Li2AuP in P6_3/mmc, #194 (+2.4% biaxial strain in the (0001) plane) was studied in r2SCAN, where its calculated bandgap equals 0.00 eV.
Within HSE06, RbYCr2O6 in P4/mmm, #123 (spins alternating (001) planes) is found to have a calculated bandgap of 0.00 eV.
HFeSe2 in Pnnm, #58 (+2.4% biaxial strain in the (001) plane, other dimensions held) was studied in PW91, where its calculated bandgap equals 0.00 eV.
pyrite-type ruthenium disulphide (-3% uniaxial strain along [111]) was studied in HSE06@PBE, where its calculated bandgap equals 1.52 eV. Experimentally, unstrained RuS2 (Pa-3) has a band gap of 1.3 eV (single crystal, optical).
Within HSE06@PBE, Sn3S5Se in P3m1, #156 (-2.25% biaxial strain in the (0001) plane, other dimensions held) is found to have a calculated bandgap of 1.25 eV.
A two-dimensional crystal of indium(II) telluride (InTe) was studied in SCAN, where its calculated bandgap equals 1.87 eV.
cubic barium titanium oxide in Pm-3m, #221 was studied in HSE06, where its calculated bandgap equals 3.03 eV. When it is measured, the band gap is 3.41 eV (thermal gap from high-temperature equilibrium conductivity (above 600 C), conductivity minimum vs PO2).
layered hexagonal aluminium nitride was studied in PBE0@PBE, where its calculated bandgap equals 5.33 eV. Measurements on AlN (2H, P63mc) find a band gap of 6.2 eV (direct).